Q: What does DFT-HSE06 give for Hf3PTa (Pm-3m)?
A: The theoretical Eg is 0.0 eV.

In the lab, unstrained CrNbO6Sr2 (Fm-3m) shows a band gap of 2.36 eV (diffuse reflectance).
Q: What does DFT-HSE06 give for CrNbO6Sr2 (C2/m) (+3% uniaxial deformation along [010]) (remark: not the ground state)?
A: The theoretical Eg is 3.3 eV.